Simulation summary

Formula  Space group  System  measured  Method  Remark  Result
CaP3 (calcium triphosphide)  No. 12  -  -  mBEEF  doubtful: it includes the strain energy of another functional's geometry  ΔEf -0.69 eV atom⁻¹
1T'-tantalum(IV) telluride  No. 12  La on the Ta site (site 1 of 2), 1/9 substitution  -  rev-vdW-DF2  -  density of states within about 0.4 eV of the Fermi energy 0.523 states/eV per atom
Sr3BiO6 (strontium bismuth oxide)  No. 148  Sn on the Bi site (site 2 of 2), 1/4 substitution  -  r²SCAN  -  a 10.11 Å; lattice parameter c 11.78 Å; mean distance between the dopant and its 6 nearest neighbours 2.076 Å; relative change in volume per atom -0.594 %
CdSnO3 (cadmium metastannate)  No. 11  Bi on the Sn site, 1/6 substitution  -  r²SCAN  -  net spin magnetic moment per cell 0.944 μ_B; maximum local spin moment 0.155 μ_B
NpI3  P63/m  -  NpI3 (Cmcm): formation enthalpy = -120 kcal/mol (298 K)  r²SCAN  not the ground state  ΔEf -1.57 eV atom⁻¹
Cu2SiS3  Cmc21  (100) surface, 10.8 Å film  bulk Cu2SiS3 (Cc): band gap = 2.56 eV (powder)  r²SCAN  -  calculated energy gap 1.85 eV
Ni-Cu-Al compound Ni3CuAl2  No. 65  -  -  r²SCAN  -  volume per atom 11.5 Å3/atom
pyrite-type FeTe2  Pa-3  (001) surface, 9.3 Å film  bulk FeTe2 (marcasite, Pnnm): band gap = 0.92 eV (polycrystal, thermal gap, from data above 600 K)  r²SCAN  -  calculated energy gap 0.62 eV